First-principles data

compound, space group, case, observed, theory, remark, result
Al4 Nb3, I4/mmm, -, -, PET-OMat-S (machine-learned potential), -, elastic stiffness c11 111.7 GPa; elastic stiffness c12 134.3 GPa; elastic stiffness c13 99.53 GPa; elastic stiffness c33 158.7 GPa; elastic stiffness c44 62.80 GPa
A15 niobium stannide, Pm-3n, -, "C11 253.8 GPa (single crystal, 300 K, ultrasonic velocity), C12 112.4 GPa (single crystal, 300 K, ultrasonic velocity), C44 40.8 GPa (300 K)", GGA-PBEsol, doubtful: the cell is unstable against strain in DFT, elastic stiffness c11 103.0 GPa; elastic stiffness c12 213.0 GPa; elastic stiffness c44 7.45 GPa
Co3 Cu4 Nb3, P3m1, -, -, PET-OMat-S (machine-learned potential), -, elastic stiffness c11 170.3 GPa; elastic stiffness c12 180.4 GPa; elastic stiffness c13 92.64 GPa; elastic stiffness c33 257.5 GPa; elastic stiffness c44 46.62 GPa
LiScO2, R-3m, -, -, r²SCAN, doubtful: the cell is unstable against strain in DFT, elastic stiffness c11 234.3 GPa; elastic stiffness c12 64.47 GPa; elastic stiffness c13 46.67 GPa; elastic stiffness c33 300.1 GPa; elastic stiffness c44 -13.89 GPa
Cs1 Na2 Se4 Ta1, I-42m, on the lattice of CsNa2VSe4, -, GGA-PBEsol, -, elastic stiffness c11 46.14 GPa; elastic stiffness c12 23.13 GPa; elastic stiffness c13 13.83 GPa; elastic stiffness c33 29.71 GPa; elastic stiffness c44 3.45 GPa
zinc metastannate, P4/mbm, -, -, MACE-MPA-0 (machine-learned potential), -, elastic stiffness c11 206.6 GPa; elastic stiffness c12 138.1 GPa; elastic stiffness c13 108.1 GPa; elastic stiffness c33 421.7 GPa; elastic stiffness c44 -1013 GPa
Cu4 Ge2 Pd5 Sb1, P3m1, -, -, PET-OMat-S (machine-learned potential), -, elastic stiffness c11 168.2 GPa; elastic stiffness c12 147.1 GPa; elastic stiffness c13 96.34 GPa; elastic stiffness c33 126.3 GPa; elastic stiffness c44 9.22 GPa
Ag1 W3, Fm-3m, -, -, PET-OMat-S (machine-learned potential), doubtful: the cell is unstable against strain in DFT, elastic stiffness c11 207.3 GPa; elastic stiffness c12 254.9 GPa; elastic stiffness c44 111.1 GPa